Simulation summary

Within DFT-PBEsol, a two-dimensional crystal of Bi3SbSeTe5 (remark: doubtful) is found to have an electron affinity of 4.59 eV. Within HSEsol, a neutral I vacancy in a sheet of GeI2 (36-atom cell) is found to have an ionization potential of 5.05 eV. The (010) surface of GdY5 in Amm2 (3.6 Å film) was studied in DFT (r2SCAN), where its density of states within about 0.2 eV of the Fermi level equals 1.177 states/eV per atom, its spin polarisation near the Fermi level equals -8.68 % and its largest spin moment on one atom equals 7.688 μB. The (101) surface of SrFe2As2 in I4/mmm (7.5 Å film) was studied in DFT (LDA), where its magnetic moment equals 0.60 μB/atom. Within PBE+D3(BJ), Al2In2Se3Te3 in Pm, no. 6 is found to have a volume of 27.0 Å³/atom. Within DFT (r2SCAN), a (010)-oriented TiHfC surface in Cmmm, no. 65 (t_film = 7.6 Å) is found to have a density of states within about 0.2 eV of the Fermi level of 0.787 states/eV per atom. SnGe7Se5Te2S in Pm, no. 6 was studied in DFT (LDA) (remark: doubtful: it includes the strain energy of another functional's geometry), where its formation energy equals -0.18 eV/atom. Within DFT (r2SCAN), a (010) slab of NiSi (nickel monosilicide) in Pmmn, no. 59 (t_film = 14.6 Å) is found to have a mean distance to the nearest neighbour of 2.309 Å, a distance between the film's outermost nuclei of 12.95 Å and a shortest distance between two atoms of 2.254 Å. Within DFT-PBE, a (100)-oriented SnCu3 surface in Pmmn, no. 59 (t_film = 6.5 Å) is found to have a surface energy of 0.87 J/m2. A sheet of TaS2 in R-3m (5 layers) was studied in optB88-vdW, where its work function equals 5.33 eV. As measured, TaS2 (P63/mmc) has a work function of 5.6 eV. Within DFT (LDA), the (010) surface of Al5InP3As3 in Cm (17.9 Å film) (remark: doubtful: it includes the strain energy of another functional's geometry) is found to have a surface energy of 0.95 J/m2. Within PBE+D3(BJ), AlGaN2 in Pmc2_1, no. 26 is found to have a calculated band gap of 3.04 eV.